crystal & symmetry & theory & remark & heat of formation [eV atom⁻¹] & expt. \\
\hline
VZn3 & Pm-3m & LDA & doubtful: it includes the strain energy of another functional's geometry & -0.1 & - \\
tetragonal Cu2CdI4 & I-42m & PET-MAD-S 1.6 (machine-learned potential) & - & -0.5 & - \\
TiNb2RuN4 & P-3m1 & LDA & doubtful: it includes the strain energy of another functional's geometry & -1.4 & - \\
tetragonal AuInSn & P42/mmc & optB86b-vdW & - & -0.2 & - \\
orthorhombic LaPt4Zn & Cmmm & LDA & - & -0.8 & - \\
RbLiCdS2 & P3m1 & PET-MAD-S 1.6 (machine-learned potential) & - & -1.2 & - \\
tetragonal HfPdCu & P4/nmm & TPSS & - & -0.5 & - \\
CaYPd4In2 & P-6m2 & r2SCAN & - & -0.8 & - \\
monoclinic NiHf & P21/m & r2SCAN & - & -0.5 & NiHf (Cmcm): formation enthalpy = -96.7 kJ/mol (by direct synthesis calorimetry) \\
tetragonal InTiGa2 & P4/mmm & RPA@r2SCAN & - & -0.2 & - \\
hexagonal Mo4GeC2Sb & P-6m2 & r2SCAN & - & 0.0 & - \\
CuInSn & P42/mmc & PBEsol & - & 0.0 & - \\